Simulation summary

| formula | space group | system | experiment | functional | remark | result |
|---|---|---|---|---|---|---|
| HfTa₃NbC₅ | Imm2, orthorhombic | -0.75% equibiaxial strain in (001) | - | GGA-PBE | - | lattice parameter a 3.164 angstrom; cell length b 4.476 angstrom; c-axis lattice parameter 16.01 angstrom; calculated density 12.81 g/cm^3; average nearest-neighbour interatomic distance 2.232 angstrom; shortest center-to-vertex distance in the Nb coordination polyhedron 2.238 angstrom |
| high quartz (SiO₂) | - | +1.5% equibiaxial strain in (0001) | - | GGA-PBEsol | doubtful | hole effective mass (harmonic mean over directions) 2.441 m₀ |
| SrCrSi₂O₇ | Cmcm, orthorhombic | - | - | PBE+U | - | formation energy -2.94 eV per atom |
| CuGaAl | Fmmm, orthorhombic | - | - | LDA | - | average volume per atom 14.3 Å^3/atom |
| AlAsO4 | I-4 | - | AlAsO4 (trigonal, P3121): density 3.25 g/cm³ (298 K) | GGA-PBEsol | - | lattice parameter a 5.122 angstrom; c-axis lattice parameter 7.565 angstrom; calculated density 2.776 g/cm^3; average nearest-neighbour interatomic distance 1.706 angstrom; shortest center-to-vertex distance in the As coordination polyhedron 1.696 angstrom; maximum distance from As to its first-shell neighbors 1.696 angstrom |
| FePt₂Mn | Pmmm, orthorhombic | -1% strain applied along the [010] axis | - | PET-OMat-S (machine-learned potential) | - | average volume per atom 12.9 Å^3/atom |
| Zr₃NbN₄ | Cmmm, orthorhombic | - | - | PET-OMAD-S (machine-learned potential) | - | formation energy -1.78 eV per atom |
| ZnTe | P63mc | - | ZnTe (F-43m): electron mass 0.12 m_e (weighted average over directions) | GLLB-SC | - | average electron effective mass 0.09 m₀ |
| SbB₄As₅ | R3m, rhombohedral | - | - | GFN1-xTB (tight binding) | - | lowest zone-center optical phonon frequency (negative if imaginary) 50.45 cm⁻¹ |
| MgZn₂S₂Se | P3m1, trigonal | -1.5% equibiaxial strain in (0001) | - | GW (G0W0 from PBEsol) | - | calculated E_gap 2.58 eV |
| TaMoSe3Te | P3m1 | - | - | PBE+D3(BJ) | - | formation energy -0.64 eV per atom |
| CuPt-ordered Ga₂PAs | R3m, rhombohedral | +1.5% equibiaxial strain in (112̄0) | - | GGA-PBEsol | - | strain energy 4.919 meV atom⁻¹; average in-plane stress (tensile positive) 2.416 GPa |
| CaMgGe2Si2 | R3m | -3% uniaxial strain along [1-100] | - | r²SCAN | - | calculated E_gap 0.00 eV |
| BaSrHfZrO6 | P2/m | at 2 GPa | - | GGA-PBE | - | average electron effective mass 0.52 m₀ |
| wurtzite BeSe | - | -1.5% equibiaxial strain in (0001) | BeSe (F-43m): highest zone-centre phonon 501 cm⁻¹ (film, Raman scattering) | GGA-PBEsol | without LO-TO splitting | highest phonon wavenumber at q = 0 (without LO–TO splitting) 574 cm⁻¹ |
| PtCu | Pmmn, orthorhombic | - | - | EAM (force field) | - | average volume per atom 12.9 Å^3/atom |
| CuAu-I ordered InGaAs2 | P-4m2 | +3% uniaxial strain along [110] | - | GGA-PBE | without LO-TO splitting | highest phonon wavenumber at q = 0 (without LO–TO splitting) 230 cm⁻¹ |
| CoPd | R3̄m, rhombohedral | -0.75% equibiaxial strain in (101̄0) | unstrained CoPd (alloy, Fm-3m): ordered moment 2 μB (for Co, neutron diffuse scattering) | GGA-PBEsol | - | density of states within about 0.2 eV of the Fermi energy 1.091 states/eV per atom; mean carrier speed at the Fermi energy 3.566 10⁵ m/s; spin polarization near EF -74.40 %; largest single-site spin moment (m_max) 1.975 μ_B; strain energy 1.679 meV atom⁻¹; average in-plane stress (tensile positive) -2.846 GPa |
| CdZnSn₂O₆ | R3, rhombohedral | -2.4% equibiaxial strain in (0001) | - | GGA-PBE | - | lattice strain Δd/d0 of the (0001) planes 2.305 % |
| InGaS₂ | Pm, monoclinic | - | - | PBE+D3 | - | calculated E_gap 0.98 eV |
| Mg₃Eu₄Ga₂Sn₃ | P6₃/mmc, hexagonal | - | - | PBE+U | - | average volume per atom 28.0 Å^3/atom |
| Fe₃Co₅ | Amm2, orthorhombic | -1.2% equibiaxial strain in (001) | - | MEAM (force field) | - | strain energy 3.446 meV atom⁻¹; average in-plane stress (tensile positive) -4.031 GPa |
| CdHgCl₂Br₂ | P2₁/m, monoclinic | +1.6% strain applied along the [010] axis | - | PBE+D3(BJ) | - | maximum distance from Cd to its first-shell neighbors 2.807 angstrom; average lateral strain -0.506 % |
| Ag | R3̄m, rhombohedral | - | - | LDA | doubtful: it includes the strain energy of another functional's geometry | ΔE vs. BCC -33.39 meV atom⁻¹ |
| Ti₃Ta₃Ru₄Cu₂ | P3̄m1, trigonal | -2.4% equibiaxial strain in (0001) | - | GGA-PBE | - | average volume per atom 14.8 Å^3/atom |
| CdZnS2 | Ima2 | - | - | HSE06@PBE | - | calculated E_gap 2.39 eV |
| alpha′-CoFe | - | - | saturation moment per atom 2.4 μB (nearly complete atomic order) | AM05 | - | magnetization M 2.26 μ_B/atom |
| AlGaHfMoO₈ | Cm, monoclinic | - | - | r²SCAN | - | average volume per atom 12.2 Å^3/atom |
| Pb₄SSe₃ | I4/mmm, tetragonal | +2.25% strain applied along the [001] axis | - | GFN1-xTB (tight binding) | - | average volume per atom 25.8 Å^3/atom |
| YScGaN₃ | I4mm, tetragonal | - | - | GGA-PBEsol | - | average electron effective mass 0.26 m₀ |
| InOCl | - | 2D form | - | GGA-PBE | - | electron affinity 4.85 eV |
| CsSnClI2 | Pmmm | -0.5% biaxial strain in the (001) plane | - | GGA-PBEsol | - | strain energy 0.331 meV atom⁻¹; average in-plane stress (tensile positive) -0.202 GPa |